DFT results

Crystal & Symmetry & System & measured & Functional & Remark & Result \\
\hline
Ag$_2$Au$_2$TeSe & Amm2 & - & - & SevenNet-0 (machine-learned potential) & - & Voigt–Reuss–Hill shear modulus 6.01 GPa; Young's modulus (Voigt–Reuss–Hill average) 16.83 GPa \\
tetragonal rutile SnO$_2$ & - & - & shear modulus 101 GPa (single crystal, Voigt-Reuss-Hill average of ultrasonic elastic constants), Young's modulus 263 GPa (298 K), C11 261.7 GPa (cassiterite (rutile structure), 298 K), C12 177.2 GPa (single crystal), C13 155.5 GPa (single crystal), C33 449.6 GPa (single crystal) & PET-OMAD-S (machine-learned potential) & - & Voigt–Reuss–Hill shear modulus 63.92 GPa; Young's modulus (Voigt–Reuss–Hill average) 171.7 GPa; elastic stiffness constant C$_{11}$ 195.6 GPa; elastic stiffness constant C$_{12}$ 177.0 GPa; elastic stiffness constant C$_{13}$ 136.5 GPa; elastic stiffness constant C$_{33}$ 387.5 GPa \\
TaCoCu & Cmcm & - & - & EAM (force field) & - & Voigt–Reuss–Hill shear modulus 59.32 GPa; Young's modulus (Voigt–Reuss–Hill average) 159.8 GPa; ν$_{VRH}$ 0.347; longitudinal sound speed in the polycrystalline material 4.452 km s⁻¹; polycrystalline shear wave velocity 2.155 km s⁻¹; Debye temperature Θ$_D$ from the average sound velocity 305.5 K \\
GaAl$_5$N$_3$As$_3$ & P3m1 & same cell size and shape as GaAl$_5$N$_3$P$_3$ & - & MACE-MPA-0 (machine-learned potential) & - & Voigt–Reuss–Hill shear modulus 33.78 GPa; Young's modulus (Voigt–Reuss–Hill average) 93.84 GPa; elastic stiffness constant C$_{11}$ 163.4 GPa; elastic stiffness constant C$_{12}$ 109.3 GPa; elastic stiffness constant C$_{13}$ 130.7 GPa; elastic stiffness constant C$_{33}$ 248.2 GPa \\
TiCuNi$_2$ & R3m & - & - & PET-OMat-S (machine-learned potential) & - & Voigt–Reuss–Hill shear modulus 40.17 GPa; Young's modulus (Voigt–Reuss–Hill average) 110.6 GPa; elastic stiffness constant C$_{11}$ 220.0 GPa; elastic stiffness constant C$_{12}$ 110.8 GPa; elastic stiffness constant C$_{13}$ 101.4 GPa; elastic stiffness constant C$_{33}$ 289.0 GPa \\
ordered Si$_{0.5}$Ge$_{0.5}$ & P3m1 & - & - & PBEsol & - & Voigt–Reuss–Hill shear modulus 51.42 GPa; Young's modulus (Voigt–Reuss–Hill average) 127.4 GPa; elastic stiffness constant C$_{11}$ 153.9 GPa; elastic stiffness constant C$_{12}$ 55.66 GPa; elastic stiffness constant C$_{13}$ 33.75 GPa \\
ordered HgTe$_{0.75}$Se$_{0.25}$ & P$\bar{4}$3m & - & - & PET-OMat-S+D3(BJ) (machine-learned potential) & - & Voigt–Reuss–Hill shear modulus 12.51 GPa; Young's modulus (Voigt–Reuss–Hill average) 33.94 GPa; elastic stiffness constant C$_{11}$ 48.84 GPa; elastic stiffness constant C$_{12}$ 34.94 GPa; elastic stiffness constant C$_{44}$ 18.52 GPa; ν$_{VRH}$ 0.357 \\
LaNbO$_4$ & P2/c & - & - & PBEsol & - & Voigt–Reuss–Hill shear modulus 58.21 GPa; Young's modulus (Voigt–Reuss–Hill average) 154.1 GPa; ν$_{VRH}$ 0.324; longitudinal sound speed in the polycrystalline material 6.069 km s⁻¹; polycrystalline shear wave velocity 3.099 km s⁻¹ \\
TiSiO4 & F-43m & - & - & PBE & - & Voigt–Reuss–Hill shear modulus 25.17 GPa; Young's modulus (Voigt–Reuss–Hill average) 70.15 GPa; elastic stiffness constant C$_{11}$ 131.9 GPa; elastic stiffness constant C$_{12}$ 98.72 GPa; elastic stiffness constant C$_{44}$ 33.31 GPa \\
ordered InP$_{0.25}$Sb$_{0.75}$ & P$\bar{4}$m2 & - & - & PET-MAD-S 1.6 (machine-learned potential) & - & Voigt–Reuss–Hill shear modulus 22.75 GPa; Young's modulus (Voigt–Reuss–Hill average) 58.87 GPa; elastic stiffness constant C$_{11}$ 83.19 GPa; elastic stiffness constant C$_{12}$ 21.69 GPa; elastic stiffness constant C$_{13}$ 37.84 GPa; elastic stiffness constant C$_{33}$ 66.82 GPa \\
PbMnI4 & R-3m, No. 166 & in the PbCdI4 lattice & - & PBE+D3(BJ) & - & Voigt–Reuss–Hill shear modulus 6.64 GPa; Young's modulus (Voigt–Reuss–Hill average) 16.78 GPa; elastic stiffness constant C$_{11}$ 27.34 GPa; elastic stiffness constant C$_{12}$ 10.77 GPa; elastic stiffness constant C$_{13}$ 5.17 GPa; elastic stiffness constant C$_{33}$ 15.55 GPa \\
TiSiC$_2$ & R3m & - & - & PET-OMat-S (machine-learned potential) & - & Voigt–Reuss–Hill shear modulus 68.49 GPa; Young's modulus (Voigt–Reuss–Hill average) 181.4 GPa; elastic stiffness constant C$_{11}$ 316.2 GPa; elastic stiffness constant C$_{12}$ 100.8 GPa; elastic stiffness constant C$_{13}$ 92.32 GPa; elastic stiffness constant C$_{33}$ 347.2 GPa \\
Ni$_3$AuCu$_2$Sn$_2$ & Pm & - & - & PET-OMat-S (machine-learned potential) & - & Voigt–Reuss–Hill shear modulus 33.29 GPa; Young's modulus (Voigt–Reuss–Hill average) 92.30 GPa; ν$_{VRH}$ 0.386; longitudinal sound speed in the polycrystalline material 4.113 km s⁻¹; polycrystalline shear wave velocity 1.771 km s⁻¹; Debye temperature Θ$_D$ from the average sound velocity 244.7 K \\
B2 RuAl & Pm-3m & - & shear modulus 106 GPa (polycrystal, experimental column of Table 8), Young's modulus 271 GPa (polycrystal, experimental column of Table 8), Poisson's ratio 0.28 (polycrystal, experimental column of Table 8) & MACE-MPA-0 (machine-learned potential) & - & Voigt–Reuss–Hill shear modulus 120.6 GPa; Young's modulus (Voigt–Reuss–Hill average) 298.7 GPa; elastic stiffness constant C$_{11}$ 354.9 GPa; elastic stiffness constant C$_{12}$ 107.8 GPa; elastic stiffness constant C$_{44}$ 118.7 GPa; ν$_{VRH}$ 0.238 \\
SnSi2C3 & Cm & - & - & PET-OMat-S (machine-learned potential) & - & Voigt–Reuss–Hill shear modulus 130.7 GPa; Young's modulus (Voigt–Reuss–Hill average) 312.4 GPa \\
CdZnSi$_2$O$_6$ & R3 & - & - & MACE-MPA-0 (machine-learned potential) & - & Voigt–Reuss–Hill shear modulus 54.85 GPa; Young's modulus (Voigt–Reuss–Hill average) 140.2 GPa; elastic stiffness constant C$_{11}$ 337.2 GPa; elastic stiffness constant C$_{12}$ 132.3 GPa; elastic stiffness constant C$_{13}$ 36.76 GPa; elastic stiffness constant C$_{33}$ 91.03 GPa \\
β-InSe & P6$_3$/mmc & - & - & PBE+D3(BJ) & - & Voigt–Reuss–Hill shear modulus 14.11 GPa; Young's modulus (Voigt–Reuss–Hill average) 36.00 GPa; ΔE (vs. R3m phase) 1.94 meV/atom; ν$_{VRH}$ 0.276 \\
ordered Ge$_{0.5}$Sn$_{0.5}$N & R$\bar{3}$m & - & - & optB88-vdW & - & Voigt–Reuss–Hill shear modulus 70.83 GPa; Young's modulus (Voigt–Reuss–Hill average) 179.4 GPa; elastic stiffness constant C$_{11}$ 253.7 GPa; elastic stiffness constant C$_{12}$ 82.57 GPa; elastic stiffness constant C$_{13}$ 68.32 GPa; elastic stiffness constant C$_{33}$ 212.4 GPa \\
CoNiB & Ima2 & - & - & MACE-MPA-0 (machine-learned potential) & - & Voigt–Reuss–Hill shear modulus 108.0 GPa; Young's modulus (Voigt–Reuss–Hill average) 282.8 GPa \\
Pb$_2$CGe & P$\bar{4}$m2 & - & - & PET-OMAD-S (machine-learned potential) & - & Voigt–Reuss–Hill shear modulus 17.35 GPa; Young's modulus (Voigt–Reuss–Hill average) 47.25 GPa; elastic stiffness constant C$_{11}$ 79.42 GPa; elastic stiffness constant C$_{12}$ 43.65 GPa; elastic stiffness constant C$_{13}$ 48.49 GPa; elastic stiffness constant C$_{33}$ 71.20 GPa \\
Tl$_2$Ga$_2$SSe$_3$ & P3m1 & - & - & PBE+D3(BJ) & - & Voigt–Reuss–Hill shear modulus 15.11 GPa; Young's modulus (Voigt–Reuss–Hill average) 38.37 GPa; elastic stiffness constant C$_{11}$ 67.46 GPa; elastic stiffness constant C$_{12}$ 19.67 GPa; elastic stiffness constant C$_{13}$ 12.01 GPa; elastic stiffness constant C$_{33}$ 38.88 GPa \\
ScIn$_2$AlO$_6$ & P$\bar{6}$m2 & - & - & r2SCAN & - & Voigt–Reuss–Hill shear modulus 76.58 GPa; Young's modulus (Voigt–Reuss–Hill average) 202.1 GPa; elastic stiffness constant C$_{11}$ 287.6 GPa; elastic stiffness constant C$_{12}$ 166.8 GPa; elastic stiffness constant C$_{13}$ 119.9 GPa \\
BaFe$_2$HfO$_6$ & R3 & - & - & SevenNet-l3i5 (machine-learned potential) & - & Voigt–Reuss–Hill shear modulus 47.03 GPa; Young's modulus (Voigt–Reuss–Hill average) 123.3 GPa; elastic stiffness constant C$_{11}$ 225.2 GPa; elastic stiffness constant C$_{12}$ 93.54 GPa; elastic stiffness constant C$_{13}$ 53.03 GPa; elastic stiffness constant C$_{33}$ 157.6 GPa \\
Heusler TaRu$_2$Al & - & - & - & PBE & - & Voigt–Reuss–Hill shear modulus 132.6 GPa; Young's modulus (Voigt–Reuss–Hill average) 336.2 GPa; elastic stiffness constant C$_{11}$ 425.6 GPa; elastic stiffness constant C$_{12}$ 148.5 GPa; elastic stiffness constant C$_{44}$ 128.8 GPa; ν$_{VRH}$ 0.267 \\
In$_2$NiAg$_2$Cu$_7$ & Pmm2 & - & - & MACE-MPA-0 (machine-learned potential) & - & Voigt–Reuss–Hill shear modulus 33.25 GPa; Young's modulus (Voigt–Reuss–Hill average) 90.40 GPa; ν$_{VRH}$ 0.360; longitudinal sound speed in the polycrystalline material 4.096 km s⁻¹; polycrystalline shear wave velocity 1.918 km s⁻¹; Debye temperature Θ$_D$ from the average sound velocity 263.5 K \\
ordered Cs$_{0.5}$Na$_{0.5}$F & R$\bar{3}$m & - & - & PBEsol & - & Voigt–Reuss–Hill shear modulus 14.81 GPa; Young's modulus (Voigt–Reuss–Hill average) 38.46 GPa; elastic stiffness constant C$_{11}$ 47.13 GPa; elastic stiffness constant C$_{12}$ 25.29 GPa; elastic stiffness constant C$_{13}$ 21.30 GPa \\
ordered HgSe$_{0.25}$S$_{0.75}$ & P$\bar{4}$3m & - & - & PBEsol & doubtful & Voigt–Reuss–Hill shear modulus 13.68 GPa; Young's modulus (Voigt–Reuss–Hill average) 38.05 GPa; elastic stiffness constant C$_{11}$ 67.08 GPa; elastic stiffness constant C$_{12}$ 53.55 GPa; elastic stiffness constant C$_{44}$ 21.85 GPa; ν$_{VRH}$ 0.391 \\
RuRhNiAl & F$\bar{4}$3m & - & - & PET-OMat-S (machine-learned potential) & - & Voigt–Reuss–Hill shear modulus 82.30 GPa; Young's modulus (Voigt–Reuss–Hill average) 217.5 GPa; elastic stiffness constant C$_{11}$ 251.6 GPa; elastic stiffness constant C$_{12}$ 178.8 GPa; elastic stiffness constant C$_{44}$ 140.7 GPa; ν$_{VRH}$ 0.322 \\
Mg$_2$Hg$_2$SeTe$_3$ & Pmm2 & - & - & SevenNet-0 (machine-learned potential) & - & Voigt–Reuss–Hill shear modulus 11.12 GPa; Young's modulus (Voigt–Reuss–Hill average) 30.29 GPa \\
CaCdPF & P4/nmm & - & - & optB88-vdW & - & Voigt–Reuss–Hill shear modulus 29.48 GPa; Young's modulus (Voigt–Reuss–Hill average) 76.53 GPa; elastic stiffness constant C$_{11}$ 132.3 GPa; elastic stiffness constant C$_{12}$ 33.15 GPa; elastic stiffness constant C$_{13}$ 41.24 GPa \\
InBN2 & P-4m2 & - & - & PBE & - & Voigt–Reuss–Hill shear modulus 109.6 GPa; Young's modulus (Voigt–Reuss–Hill average) 278.8 GPa; elastic stiffness constant C$_{11}$ 372.3 GPa; elastic stiffness constant C$_{12}$ 70.13 GPa; elastic stiffness constant C$_{13}$ 140.3 GPa \\
Ga$_4$In$_3$Sb$_7$ & R3m & - & - & PET-OMat-S (machine-learned potential) & - & Voigt–Reuss–Hill shear modulus 21.36 GPa; Young's modulus (Voigt–Reuss–Hill average) 54.23 GPa; elastic stiffness constant C$_{11}$ 71.12 GPa; elastic stiffness constant C$_{12}$ 25.76 GPa; elastic stiffness constant C$_{13}$ 20.14 GPa; elastic stiffness constant C$_{33}$ 78.60 GPa \\